Calculations on Ir8Te5S7 (No. 1) (+2.4% biaxial strain in the (001) plane, other dimensions held) with r2SCAN meta-GGA yield a strong optical absorption onset E_onset at 10 μm⁻¹ of 1.024 eV, a reflectivity at 589 nm of 48.45 %, a refractive index at a wavelength of 589 nm of 4.127, a 589 nm extinction coefficient of 2.395, a refractive index at a wavelength of 193 nm of 1.754 and a 193 nm extinction coefficient of 2.093.

With GGA-PBEsol, we obtain for VMnFe4 (No. 216) (remark: doubtful) a K_0 of 175 GPa.

Calculations on InPF6 (No. 148) with r2SCAN meta-GGA yield a harmonic mean of the directional hole effective masses of 4.002 m_0.

Calculations on LiBSe2 (No. 122) with GGA-PBEsol yield a minimum optical phonon frequency ω_min at the Γ point (imaginary modes negative) of 85.08 cm⁻¹, a direction-averaged optical dielectric constant of 6.404 and a polarization-averaged long-wavelength refractive index of 2.530.

Calculations on rock-salt BaO (Fm-3m) (+3% shear strain between [001] and [110]) with DFT-LDA yield a total energy per atom referenced to zero strain of 2.119 meV/atom and a shearing stress of 1.113 GPa.

With PBEsol+SOC, we obtain for Ir2Ni2GeSi (No. 99) a DOS within ~0.2 eV of E_F of 0.832 states/eV per atom.

Calculations on Ni5Au2Sb (No. 139) with GGA-PBEsol yield a K_0 of 196 GPa.

Measurements on C5H9Cl4Hg2NO2 (P1) find a = 7.274, b = 9.447, c = 10.477 Å (single crystal, 293 K, single-crystal X-ray diffraction, on the paper's own axes). With HSE06+D3, we obtain for C5H9Cl4Hg2NO2 (P1) a length of lattice vector a of 7.307 angstrom, a b-axis lattice constant of 9.529 angstrom, a lattice constant c of 10.48 angstrom, a density of 3.433 g/cm³ and a mean nearest-neighbor separation of 1.421 angstrom.

With HSE06 hybrid DFT, we obtain for Ge3Se2S (No. 38) (-1.6% biaxial strain in the (001) plane) a DOS within ~0.2 eV of E_F of 0.048 states/eV per atom.

With r2SCAN+rVV10, we obtain for Hf4InC2Sb (No. 187) a DOS within ~0.2 eV of E_F of 0.322 states/eV per atom.

Calculations on Ca3Ag2In (No. 123) with r2SCAN meta-GGA yield an E_Hill of 54.39 GPa, a C13 of 30.61 GPa, a C33 of 60.56 GPa and a C44 of 28.10 GPa.

With HISS, we obtain for Tl2CrFCl3 (No. 71) a highest spin magnetic moment among all atomic sites of 3.334 μ_B.

When unstrained TaMoN (Z phase, filled θ-CuTi type, P4/nmm) is measured, a = 3.081, c = 7.8 Å. With r2SCAN meta-GGA, we obtain for TaMoN (No. 129) (-2% uniaxial strain along [001]) a length of lattice vector a of 3.096 angstrom, a lattice constant c of 7.673 angstrom, a density of 13.14 g/cm³, a mean nearest-neighbor separation of 2.175 angstrom, a smallest first-neighbour distance of nitrogen of 2.156 angstrom and a distance from nitrogen to the furthest atom in its first coordination sphere of 2.223 angstrom.

Calculations on KCr2F7 (No. 65) (on the lattice of KTi2F7) with r2SCAN meta-GGA yield a highest spin magnetic moment among all atomic sites of 2.531 μ_B.

With mBJ, we obtain for RbCuMnTe2 (No. 119) (-1.2% uniaxial strain along [001]) a net magnetic moment μ of 1.00 μ_B/atom.

With DFT-LDA, we obtain for WMoCo6 (P-6m2) (remark: doubtful: it includes the strain energy of another functional's geometry) a heat of formation of -0.12 eV per atom.